Volume: theory against experiment

KAg2SbS3 (P-1): calculated: DFT (r2SCAN) 25.09 Å³/atom; SCAN 24.81 Å³/atom; LAK 26.57 Å³/atom; DFT (PBE) 25.98 Å³/atom; DFT (PBEsol) 23.95 Å³/atom; DFT-LDA 22.65 Å³/atom; r2SCAN+rVV10 24.25 Å³/atom; hybrid DFT (HSE06) 25.61 Å³/atom | lab: 24.70 Å³/atom (293 K, diffraction)
BaGaF5 (P212121): calculated: DFT (r2SCAN) 13.93 Å³/atom; r2SCAN+rVV10 13.55 Å³/atom | lab: 14.02 Å³/atom (diffraction)
C8H18N2O12Se2V2 (P-1): calculated: r2SCAN+U+rVV10 9.9 Å³/atom | lab: 10.36 Å³/atom (100 K, diffraction)
Na2LiAlP2 (Cmce): calculated: r2SCAN+rVV10 18.56 Å³/atom; DFT (r2SCAN) 18.82 Å³/atom | lab: 19.00 Å³/atom (diffraction)